orthorhombic La4Pt3Ag (Pmm2, No. 25) by r2SCAN meta-GGA → calculated band gap 0.00 eV
HgBeS2 (Pna21) by HSE06 hybrid DFT → calculated band gap 2.61 eV
monoclinic ordered Y2Te0.5S2.5 (C2/m, No. 12) by HSE06 hybrid DFT → calculated band gap 1.11 eV
orthorhombic Y2ZrO5 (Pnma, No. 62) by HSE06 hybrid DFT → calculated band gap 4.61 eV
triclinic YWN2 (P-1, No. 2) by HSE06 hybrid DFT → calculated band gap 0.45 eV
tetragonal CaGd2Te4 (I-42d, No. 122) by HSE06 hybrid DFT → calculated band gap 1.79 eV
monoclinic Cu2Ga2Te3S (C2, No. 5) by HSE06 hybrid DFT → calculated band gap 1.45 eV
monoclinic GdAuTe2 (C2/m, No. 12) by HSE06 hybrid DFT → calculated band gap 0.70 eV
monoclinic Sr3Al2As4 (C2/c, No. 15) by an optimally tuned hybrid with spin-orbit coupling → calculated band gap 1.98 eV
Li3AuTl2 (P3m1) by r2SCAN meta-GGA → calculated band gap 0.00 eV
triclinic Mg4ZrN4 (P-1, No. 2) by r2SCAN+rVV10 → calculated band gap 1.83 eV
orthorhombic InGa2N3 (Cmc2_1, No. 36) by G0W0 with spin-orbit coupling → calculated band gap 2.28 eV
trigonal Na2PdC2 (P-3m1, No. 164) by HSE06 hybrid DFT → calculated band gap 1.46 eV; vs experiment: smallest direct gap = 2.09 eV (powder, diffuse reflectance)
CsLaSe2 (R-3m) by HSE06 hybrid DFT → calculated band gap 2.94 eV
monoclinic Sc3ReO (C2/m, No. 12) by r2SCAN meta-GGA → calculated band gap 0.00 eV
tetragonal NbRh8 (I4/mmm, No. 139) by r2SCAN+rVV10 → calculated band gap 0.00 eV
monoclinic CuAuTe2Se2 (P2_1/m, No. 11) by r2SCAN+rVV10 → calculated band gap 0.00 eV
KNd(SO4)2 (P-1) by HSE06 hybrid DFT (remark: 4f levels left out) → calculated band gap 7.59 eV
AlGeO3 (P-31m) by r2SCANh → calculated band gap 5.04 eV
trigonal In4Sb2Se9 (P-3c1, No. 165) by HSE06 hybrid DFT → calculated band gap 0.79 eV
ilmenite-type CuVO3 (R-3) by r2SCANh → calculated band gap 1.34 eV
trigonal Mg2ZnP2 (P3m1, No. 156) by TASK → calculated band gap 2.13 eV
Mo2As2O9 (Pbcn) by r2SCANh → calculated band gap 2.84 eV
tetragonal Ag2ZnSiSe4 (I-4, No. 82) by HSE06 hybrid DFT → calculated band gap 1.98 eV
trigonal GaGeO3 (P-31m, No. 162) by r2SCANh → calculated band gap 3.91 eV
orthorhombic Sr2Si5N8 (Pmn2_1, No. 31) by HSE06 hybrid DFT → calculated band gap 4.46 eV; vs experiment: band gap = 4.68 eV (orthorhombic, powder, diffuse reflection spectroscopy)
tetragonal Ag2InBSe4 (I-4, No. 82) by HSE06 hybrid DFT → calculated band gap 1.51 eV
zircon-type TiSiO4 by HSE06 hybrid DFT → calculated band gap 4.38 eV
TaMo2O6 (P42/mnm) by HSE06 hybrid DFT → calculated band gap 0.92 eV
triclinic Ag2HgSiSe2S2 (P1, No. 1) by r2SCANh → calculated band gap 1.73 eV
orthorhombic Sr4In3Ge (Pmm2, No. 25) by r2SCAN meta-GGA → calculated band gap 0.00 eV
tetragonal CuInSnSe4 (I-4, No. 82) by r2SCAN meta-GGA → calculated band gap 0.66 eV; vs experiment: CuInSnSe4 (tetragonal): band gap = 0.71 eV